DFT results

TiSiC2 [P63mc] by GGA-PBEsol → shear modulus (Hill average) 71.75 GPa, Young's modulus (Hill average) 191.0 GPa, elastic constant C11 342.1 GPa, elastic constant C12 119.2 GPa, elastic constant C13 101.6 GPa
SnGeSi6 [Cm, No. 8], under biaxial strain of +1.6% in the (010) plane by GGA-PBE → volume 23.1 Å³ per atom
wurtzite AlN [P63mc] by PBE0 → calculated smallest direct gap 6.463 eV [experiment: band gap = 6.2 eV (adamantine, 300 K)]
GeSiO3, sheet, on the lattice of GeTiO3 by GGA-PBE → ionization potential 5.61 eV
Co2Ni3Si10 [R-3m] by GGA-PBE (remark: doubtful: it includes the strain energy of another functional's geometry) → energy of formation -0.37 eV per atom
Ca2TiNbO6 [P4/mmm, No. 123] by GGA-PBE (remark: doubtful: it includes the strain energy of another functional's geometry) → energy of formation -3.04 eV per atom
AuNaTe4 [P2/c, No. 13] by r²SCAN → mean electron mass 0.36 electron masses
Sc3InAl2N6 [C2, No. 5], -2% [001] uniaxial strain by GGA-PBEsol → volume 10.4 Å³ per atom
Sb2STe2 [Cm, No. 8], at 3 GPa by r2SCAN+D3(BJ) → lattice constant a 14.51 Å, lattice constant b 4.046 Å, lattice constant c 9.460 Å, density 6.361 g/cm³, mean distance to the nearest neighbour 2.709 Å, shortest distance from Sb to its first shell of neighbours 2.469 Å
NiCoB2 [P21/m], -1.5% uniaxial strain along [100] by LDA (VWN) → density of states within about 0.2 eV of the Fermi level 0.479 states/eV per atom
Al2O3 [R3m, No. 160] by GGA-PBE → energy relative to the C2/m structure 80.10 meV/atom
CrBr3 [R-3, No. 148], under biaxial strain of -1.5% in the (0001) plane by r2SCAN+rVV10 → largest spin moment on one atom 3.032 μB [experiment: unstrained CrBr3 (rhombohedral BiI3 type, R-3): ordered moment = 2.83 μB (for Cr, polarized neutron diffraction)]
HfSiC2 [P3m1], -1.5% biaxial strain in the (11-20) plane by GGA-PBE (remark: doubtful) → hole mass (harmonic mean over directions) 0.928 m_e
Ca2ZrPtO6 [C2/m] by PET-OMat-S (machine-learned potential) → lowest optical phonon at the zone centre (negative if imaginary) 79.12 cm⁻¹
NbW3Se4Te4 [P3m1, No. 156] by r2SCAN+rVV10 → density of states within about 0.4 eV of the Fermi level 0.228 states/eV per atom
Bi2PCl [P3m1, No. 156] by HSE → calculated band gap 0.00 eV
YInTe2Cl2, two-dimensional crystal, under an in-plane biaxial strain of +4.8% by GGA-PBE → mean distance to the nearest neighbour 2.710 Å, height between the outermost atoms 3.333 Å, shortest distance from Y to its first shell of neighbours 2.674 Å, longest distance from Y to its first shell of neighbours 3.226 Å
NbMo3S6Se2 [P3m1, No. 156] by PBE+D3(BJ) → energy of formation -0.96 eV per atom
Mg3CdO4 [Cm], at 2 GPa by GGA-PBEsol → calculated smallest direct gap 1.531 eV
Ir3NiSi8 [Pmmm, No. 47] by r²SCAN → density of states within about 0.4 eV of the Fermi level 0.264 states/eV per atom
B2NP [P3m1, No. 156], -0.5% [1-100] uniaxial strain by DFT-LDA → lowest optical phonon at the zone centre (negative if imaginary) 269.1 cm⁻¹
In2Al3As5 [C2, No. 5], under biaxial strain of -2% in the (001) plane by GGA-PBE → hole mass (harmonic mean over directions) 0.160 m_e, energy relative to the unstrained cell 7.136 meV/atom, mean in-plane stress, positive in tension -2.264 GPa
IrPdGe [P4/nmm, No. 129] by GGA-PBE → density of states within about 0.2 eV of the Fermi level 0.672 states/eV per atom
HfSSe [P3m1, No. 156], +4.5% [0001] uniaxial strain by GW (G₀W₀@PBE) → calculated smallest direct gap 2.438 eV
InGaO3 [R-3], +1.6% biaxial strain in the (0001) plane, other dimensions held by PBE+D3(BJ) → hole mass (harmonic mean over directions) 2.243 m_e
In2AlP3 [P-3m1, No. 164], ordered, space group P-3m1, 33% unlike pairs by GGA-PBE → density of states within about 0.4 eV of the Fermi level 0.410 states/eV per atom
MgBe2As2 [P-3m1, No. 164], lattice fixed to that of MgBe2P2 by DFT-LDA (remark: doubtful: the gap is so narrow that the bands may be crossed or inverted) → calculated band gap 0.06 eV
HfZrNb2O8 [Pm, No. 6] by SevenNet-l3i5 (machine-learned potential) (remark: doubtful: it relaxed to a cell whose proportions differ from the given one's by over 8%) → shear modulus (Hill average) 43.67 GPa, Young's modulus (Hill average) 115.2 GPa, Poisson's ratio (Hill average) 0.319, longitudinal speed of sound in a polycrystal 4.912 km/s, transverse speed of sound in a polycrystal 2.530 km/s, elastic Debye temperature 370.1 K
clausthalite (PbSe) by GW (G₀W₀@PBE) → calculated band gap 0.71 eV [experiment: band gap = 0.28 eV (cubic)]
HfSnO4 [P-4m2, No. 115] by SevenNet-0 (machine-learned potential) → lowest optical phonon at the zone centre (negative if imaginary) -38.96 cm⁻¹
In2BAs3 [Imm2, No. 44] by GGA-PBEsol → density 5.738 g/cm³, mean distance to the nearest neighbour 2.272 Å, lattice constant a 3.911 Å, lattice constant b 11.90 Å, lattice constant c 5.784 Å, mean distance from the B site to its 4 nearest neighbours 2.156 Å
Ba2TiSnO6 [P4/mmm, No. 123], under biaxial strain of -0.5% in the (001) plane by DFT-LDA → energy relative to the unstrained cell 0.752 meV/atom, mean in-plane stress, positive in tension -1.866 GPa